Computed values

[GFN1-xTB (tight binding)] GaAlP2 (P-4m2): volume = 21.9 Å^3/atom
[PBE] TiV2WN4 (Pmm2), -0.8% biaxial strain in the (001) plane: a-axis length = 2.795 angstrom, lattice parameter b = 5.413 angstrom, c lattice constant = 4.884 angstrom, D_calc = 8.755 g/cm3, nearest-neighbor distance averaged over all atoms = 2.099 angstrom, smallest first-neighbour distance of tungsten = 2.091 angstrom
[PBE] SnNBr, two-dimensional crystal: electron affinity χ = 4.96 eV
[PBEsol] ZnWO4 (P2/c): a-axis length = 4.671 angstrom, lattice parameter b = 5.717 angstrom, c lattice constant = 4.927 angstrom, D_calc = 7.905 g/cm3, nearest-neighbor distance averaged over all atoms = 1.881 angstrom, angle β between the conventional lattice vectors a and c = 90.61 ° [measured: a = 4.68, b = 5.712, c = 4.933 Å (wolframite, powder x-ray diffraction, on the paper's own axes), density 7.87 g/cm³]
[PBEsol] Ni2GeSi (Pmc2_1): longest Si–neighbour distance in the first coordination sphere = 2.750 angstrom
[PBEsol] Mn (P4_132): electronic DOS in a window of about ±0.4 eV centered on the Fermi energy = 1.454 states/eV per atom
[PBEsol] cubic Rb3Bi (Fm-3m), -1.6% uniaxial strain along [110]: ΔE vs. the undeformed cell = 0.459 meV per atom, stress along the uniaxial loading direction (positive for tension) = -0.195 GPa
[LDA] ferroelectric LiNbO3 (R3c): volume = 10.2 Å^3/atom [measured: volume 10.63 Å³/atom (293 K, diffraction)]
[PBEsol] LuFe2O4 (R-3m), spins ferromagnetic: volume = 12.0 Å^3/atom [measured: LuFe2O4 (R-3m): volume 12.34 Å³/atom (diffraction)]
[revPBE] rhombohedral Sb (R-3m) (remark: doubtful): electronic DOS in a window of about ±0.4 eV centered on the Fermi energy = 0.180 states/eV per atom
[HSEsol] CrVO3 (R3c), +4.5% shear strain between [1-100] and [11-20]: total magnetic moment per atom = 0.20 μB per atom
[PBE+U] CuBrCl, sheet: electron affinity χ = 5.70 eV
[r2SCAN] MnWC2 (Amm2) (remark: doubtful: it includes the strain energy of another functional's geometry): formation enthalpy = 0.74 eV per atom
[PBE] CuO (P42/mmc): volume = 11.2 Å^3/atom [measured: CuO (C2/c): volume 9.85 Å³/atom (diffraction)]
[SevenNet-0 (machine-learned potential)] LaZnSn (Ima2) (remark: doubtful: it relaxed to a cell whose proportions differ from the given one's by over 8%): formation enthalpy = -0.62 eV per atom
[PBEsol] Hf3ZrO8 (Amm2): calculated E_gap = 4.41 eV